Compound, Space group, System, Method, Remark, Result, experiment
NbWS3Se, P3m1, "neutral niobium on the selenium site (Nb_Se), under +2% of biaxial strain in the (0001) plane, 24-atom cell, from the pure elements", SevenNet-0 (machine-learned potential), doubtful: it includes the strain energy of another functional's geometry, defect formation energy 1.78 eV, -
MgZnO2, P3m1, "neutral Zn vacancy, 36-atom cell", DFT (PBE), -, mean outward displacement of first-shell atoms from the defect site 0.247 angstrom; max. displacement of host atoms 0.365 angstrom, -
wurtzite aluminium arsenide, P6_3mc, "neutral missing aluminum atom (V_Al), 36-atom cell", hybrid DFT (HSE06), -, calculated widest band gap in the vicinity of the Fermi level 1.442 eV; calculated energy gap between occupied and unoccupied states 0.430 eV; net spin magnetization integrated over the cell 3 Bohr magnetons; maximum local spin moment 0.297 Bohr magnetons, "undoped AlAs (zincblende, F-43m): band gap = 2.23 eV (0 K)"
TiFe, Pm-3m, -, DFT (PBE), -, density of states within about 0.4 eV of the Fermi energy 0.412 states/eV per atom, -
AuCuSn2, P3m1, -, PET-OMat-S (machine-learned potential), -, Voigt–Reuss–Hill shear modulus 23.84 GPa; Young's modulus (Voigt–Reuss–Hill average) 64.38 GPa; second-order elastic constant C11 93.75 GPa; second-order elastic constant C12 60.22 GPa; second-order elastic constant C13 52.84 GPa; second-order elastic constant C33 128.0 GPa, -
HfZrSSe2Te, -, sheet, DFT (PBEsol), -, ΔE_mix vs. isostructural 2D Hf2SSe2Te and 2D Zr2SSe2Te -0.716 meV/atom, -
PbZnS2, P6_3mc, "silver substitutional on lead (Ag_Pb), 1 in 8", rev-vdW-DF2, -, a 3.883 angstrom; unit-cell parameter c 14.66 angstrom; average of the 3 shortest interatomic distances from the doping site 2.414 angstrom; change in average atomic volume -0.663 %, -
ditantalum pentoxide, Cmmm, "hafnium substitutional on tantalum (Hf_Ta), 1 in 8", DFT (PBE), doubtful: it includes the strain energy of another functional's geometry, ΔE_sub 0.39 eV, -
SnGe2S3, P3m1, -, hybrid DFT (HSE06), "doubtful: the step to a band edge, which was taken from another method's bands, may not hold here", calculated VBM–CBM gap 0.00 eV, -
FeCo2, -, "(0001)-cut slab, about 12 Å thick ({111} on the underlying cubic axes)", DFT (LDA), -, WF 5.44 eV, -
hexagonal close-packed aluminium, -, -, CHGNet 0.3.0 (machine-learned potential), -, maximum zone-centre phonon frequency ω_max of the modelled cell 193.0 1/cm, -
GeHfO4, P63mc, -, WC, -, calculated VBM–CBM gap 4.65 eV, -
Mn9Ag2IrN3, P-3m1, -, DFT (LDA), -, magnetization M 1.81 Bohr magnetons per atom, -
SiGe7, Cm, -, DFT (PBE), -, density of states within about 0.4 eV of the Fermi energy 0.059 states/eV per atom, -
Pt4Pd(100) surface, C2/m, 4.0 Å film, DFT (r2SCAN), -, WF 5.70 eV, -
RuNiAl6, P-6m2, "neutral Al vacancy (next to 3 Ru), 32-atom cell", DFT (LDA), -, density of states within about 0.4 eV of the Fermi energy 0.302 states/eV per atom, -
Sc2VN3(10-10) surface, P-3m1, 13.3 Å film, DFT (PBEsol), -, WF 2.99 eV, -
LiAgI2O6, P3, -, DFT (PBE), doubtful: the cell and its end members may not have kept one structure, mixing enthalpy with respect to P63 LiIO3 and P63 AgIO3 20.12 meV/atom, -
Hf2TiZrO8, P-42m, -, DFT (r2SCAN), -, calculated density 8.063 g/cm³; average nearest-neighbor distance 1.992 angstrom; a 5.039 angstrom; unit-cell parameter c 5.062 angstrom; mean interatomic distance between hafnium and its 4 nearest neighbouring atoms 2.079 angstrom; mean interatomic distance between titanium and its 4 nearest neighbouring atoms 1.862 angstrom, -
yttrium orthoniobate(001) surface, P2/c, 10.5 Å film, PW91, -, ionization energy 7.07 eV, -
K2O6BrCl, R3m, -, r²SCAN+D3(BJ)-ATM, -, V/N 16.2 Å³ per atom, -
RuFe2Ni, P4/mmm, -, DFT (PBE), -, lowest q = 0 optical phonon frequency ν_opt (minus sign if imaginary) 142.2 1/cm, -
Mg3SSeTe(100) surface, Imm2, 4.3 Å film, PBE+D3(BJ), "doubtful: the cells may differ in a second way, such as a distortion that only some of them made, so their differences needn't come from the stated change", ionization energy 5.44 eV, -
CdO, P42/mnm, "(100) surface, 12.2 Å film", PBE+D3, doubtful: it includes the strain energy of another functional's geometry, surface energy 0.81 J/m², "CdO (Fm-3m): mean surface energy = 0.5 J/m² (rough surface enthalpy from heat of dissolution of powder, heat of solution calorimetry)"
MgAl(001) surface, P2/m, 22.7 Å film, DFT (PBE), -, density of states within about 0.2 eV of the Fermi energy 0.404 states/eV per atom, -
Cd2MnS3, Imm2, -, DFT (PBEsol), -, bulk modulus K 64 GPa, -
In2Ga4Se3S3, -, isolated sheet, RPBE, -, ΔE_mix vs. isostructural 2D In2SeS and 2D Ga2SeS 11.82 meV/atom, -
PtNiSi2(100) surface, Pmn2_1, 3.5 Å film, DFT (PBEsol), -, WF 5.00 eV, -
211 MAX phase Ti2AlC, -, -, DFT (PBEsol), -, a 3.040 angstrom; unit-cell parameter c 13.64 angstrom, "a = 3.04, c = 13.6 Å (powder, XRD)"
ordered Mg0.6Zn0.4O(100) surface, C2/m, 17.3 Å film, rigid-ion Morse (force field), -, surface energy 2.77 J/m², -
ZrPtSi2, Pmn2_1, "neutral missing platinum atom (V_Pt), 32-atom cell", DFT (PBEsol), -, mean outward displacement of first-shell atoms from the defect site -0.043 angstrom; max. displacement of host atoms 0.121 angstrom, -
Al6P2NAs3, P31m, "Sn substituting for Al (site 1 of 3), 1 in 18", PBE+U, -, calculated widest band gap in the vicinity of the Fermi level 0.564 eV; calculated energy gap between occupied and unoccupied states 0.000 eV, -